Calculated properties

Compound	Symmetry	experiment	Theory	Remark	E<sub>f</sub> [eV atom⁻¹]
orthorhombic Ti<sub>2</sub>TaMo<sub>3</sub>	Cmmm, no. 65	-	HSE06	-	-0.02
MgLaSn	P63/mmc	-	SevenNet-0 (machine-learned potential)	-	-0.60
tetragonal ZrPtPdZn	I-4m2, no. 119	-	PET-OMat-S (machine-learned potential)	-	-0.80
tetragonal EuAgTeF	P4/nmm, no. 129	-	BEEF-vdW	-	-1.94
monoclinic Cs<sub>2</sub>CaThSe<sub>4</sub>	P2/m, no. 10	-	PBEsol	-	-1.68
trigonal TiNbAu	P-3m1, no. 164	-	PBEsol	-	-0.28
cubic ZrIrAgAl	F-43m, no. 216	-	LDA	-	-0.55
IrPt2Al2	P-3m1	-	vdW-DF3-opt1	-	-0.76
monoclinic Ta<sub>2</sub>VCo<sub>2</sub>Ru	C2/m, no. 12	-	r2SCAN	-	-0.22
KHBr2	R-3m	-	SevenNet-0 (machine-learned potential)	-	-1.11
La2AsSe	R-3m	-	vdW-DF3-opt1	doubtful: it includes the strain energy of another functional's geometry	-1.86
rhombohedral Mo<sub>2</sub>Cr<sub>3</sub>Fe	R-3m, no. 166	-	HSE06	-	0.94
rhombohedral In<sub>3</sub>Al<sub>4</sub>P<sub>6</sub>As	R3m, no. 160	-	r2SCAN	-	-0.55
tetragonal LuOs<sub>2</sub>Al<sub>2</sub>B	P4/mmm, no. 123	-	PBEsol	doubtful	-0.42
CaTl2I4	C2/m	-	SevenNet-l3i5 (machine-learned potential)	-	-1.18
tetragonal CdGa<sub>2</sub>O<sub>4</sub>	P-42m, no. 111	CdGa2O4 (Fd-3m): formation enthalpy = -1356 kJ/mol (298 K, Kubaschewski's thermochemical tables)	SevenNet-0 (machine-learned potential)	-	-1.61
Ta2AgBr12	P-1	-	vdW-DF3-opt2	-	-1.05
Nb4N4S3O	P1	-	HSE06	-	-0.98
tetragonal BeZnO<sub>2</sub>	I-42d, no. 122	-	r2SCAN-L	-	-2.18
triclinic Ta<sub>4</sub>Hf<sub>3</sub>NbC<sub>4</sub>	P1, no. 1	-	SevenNet-l3i5 (machine-learned potential)	-	-0.65
tetragonal BaLaMg<sub>2</sub>	P4/mmm, no. 123	-	MACE-MPA-0 (machine-learned potential)	-	-0.02
orthorhombic ordered Ga<sub>0.5</sub>Al<sub>0.5</sub>As	Pmc2<sub>1</sub>, no. 26	-	PBEsol	-	-0.36
tetragonal Ti<sub>2</sub>PdFeZn<sub>2</sub>In<sub>2</sub>	P-4m2, no. 115	-	PBEsol	-	-0.23
orthorhombic V<sub>5</sub>Au	Cmmm, no. 65	-	RPA@r2SCAN	-	-0.04